Simulation summary

* AlInO₃ in R3̄c: SevenNet-l3i5 (machine-learned potential) elastic constant C44 86.59 GPa, Poisson's ratio (Hill average) 0.341, longitudinal speed of sound in a polycrystal 6.406 km/s, transverse speed of sound in a polycrystal 3.148 km/s, elastic Debye temperature 484.2 K
* AlGaNP in P3m1: DFT (LDA) elastic constant C44 52.09 GPa
* MnH₂O₂ in P3̄m1, same cell size and shape as MgH₂O₂: rev-vdW-DF2 elastic constant C44 30.14 GPa, largest spin moment on one atom 4.475 μB, Poisson's ratio (Hill average) 0.316 [measured: unstrained MnH2O2 (trigonal, P-3m1): ordered moment 4.9 μB (for Mn, 4.2 K)]
* Be₂LiGe₂ in P4/nmm: PET-MAD-S 1.6 (machine-learned potential) elastic constant C44 29.70 GPa
* InYN₂ in R3̄m: PET-OMat-S (machine-learned potential) elastic constant C44 59.97 GPa
* Cd₅MgS₃Se₃ in P3m1: SevenNet-0 (machine-learned potential) elastic constant C44 13.09 GPa
* hcp Ag in P6₃/mmc: GFN1-xTB (tight binding) elastic constant C44 23.82 GPa, Poisson's ratio (Hill average) 0.397, longitudinal speed of sound in a polycrystal 3.928 km/s, transverse speed of sound in a polycrystal 1.622 km/s, elastic Debye temperature 205.1 K [measured: Ag (Fm-3m): Poisson's ratio 0.36 (polycrystal, 298 K), longitudinal speed of sound 3.65 km/s (polycrystal, 295 K), transverse speed of sound 1.6 km/s (0.99 fine), Debye temperature 227 K (from the heat capacity)]
* Ir₃Si in Pm3̄m, same cell size and shape as Ni₃Si: DFT-PBE elastic constant C44 481.6 GPa, Poisson's ratio (Hill average) 0.337, longitudinal speed of sound in a polycrystal 7.762 km/s, transverse speed of sound in a polycrystal 3.849 km/s, elastic Debye temperature 582.5 K
* AlYN₂ in P3m1: PET-OMAD-S (machine-learned potential) elastic constant C44 11.18 GPa, Poisson's ratio (Hill average) 0.409, longitudinal speed of sound in a polycrystal 6.080 km/s, transverse speed of sound in a polycrystal 2.380 km/s, elastic Debye temperature 332.5 K
* ordered Hg₀.₂₅Mg₀.₇₅S₀.₅Se₀.₅ in P3m1: MACE-MPA-0 (machine-learned potential) elastic constant C44 15.17 GPa, Poisson's ratio (Hill average) 0.341, longitudinal speed of sound in a polycrystal 4.293 km/s, transverse speed of sound in a polycrystal 2.108 km/s, elastic Debye temperature 237.3 K
* ThNi4Al8 in I4/mmm: PET-OMat-S (machine-learned potential) elastic constant C44 65.52 GPa, Poisson's ratio (Hill average) 0.231, longitudinal speed of sound in a polycrystal 6.209 km/s, transverse speed of sound in a polycrystal 3.672 km/s, elastic Debye temperature 492.7 K
* InGaAlSb3 in P3m1: AM05 (remark: doubtful) elastic constant C44 23.66 GPa, Poisson's ratio (Hill average) 0.271, Vickers hardness (empirical estimate) 3.828 GPa, longitudinal speed of sound in a polycrystal 3.977 km/s, transverse speed of sound in a polycrystal 2.228 km/s, elastic Debye temperature 234.4 K